Simulation summary

| formula | symmetry | system | experimental value | method | remark | result |
|---|---|---|---|---|---|---|
| MnFe5 | P-3m1 | Cr substituting for Fe (next to 6 Fe and 2 Mn), 20% Cr | - | optB86b-vdW | doubtful | density of electronic states g(E) within roughly 0.4 eV on either side of the Fermi level 0.983 states/eV per atom; spin polarization P close to the Fermi level 4.35 %; net magnetic moment of the simulation cell (spin only) 8.547 Bohr magnetons; maximum local spin moment 2.052 Bohr magnetons |
| Ga3Al3P2As4 | P3m1 | - | - | SevenNet-l3i5 (machine-learned potential) | - | single-crystal elastic constant C44 26.75 GPa |
| beta-GaN | - | - | GaN (P63mc): volume 11.52 Å³/atom (diffraction) | DFT-PBEsol | - | atomic volume 11.4 Å³ per atom |
| rhombohedral Al4C3(11-20) surface | R-3m | thickness t = 8.3 Å | - | DFT-PBEsol | - | E_vac − E_VBM 4.82 eV |
| K2CdSiSe4 | I-4 | (100) surface, 3.8 Å film | - | DFT-PBE | - | electron affinity 3.56 eV |
| Cd3ZnTe3Se | R3m | - | - | PBE+D3(BJ) | doubtful: it includes the strain energy of another functional's geometry | heat of formation -0.40 eV per atom |
| MgAg3 | I4/mmm | - | - | revPBE+D3(BJ) | - | calculated electronic band gap 0.00 eV |
| ordered Al0.25Ga0.75P | P-43m | - | - | PBE0@PBE | - | calculated electronic band gap 2.89 eV |
| B2 NiAl | Pm-3m | neutral Al vacancy, 32-atom cell | - | DFT-PBEsol | - | density of electronic states g(E) within roughly 0.4 eV on either side of the Fermi level 0.467 states/eV per atom |
| villiaumite (NaF) | - | - | longitudinal speed of sound 5.67 km/s (298 K), transverse speed of sound 3.33 km/s (isotropic speed), Debye temperature 492 K (from elastic constants at 4.2 K) | PET-MAD-S 1.6 (machine-learned potential) | - | longitudinal sound speed in the polycrystalline material 5.875 km s⁻¹; polycrystalline transverse sound velocity 3.449 km s⁻¹; θD from the mean sound velocity 495.1 K |
| HfMoAs4 | Cm | - | - | PET-MAD-S 1.6 (machine-learned potential) | - | bulk modulus B 106 GPa |
| ordered GeTe0.25Se0.75 | R3m | Sb-for-Te substitution, 1 out of 4 | - | PET-OMat-S (machine-learned potential) | - | energy of substitution 0.60 eV |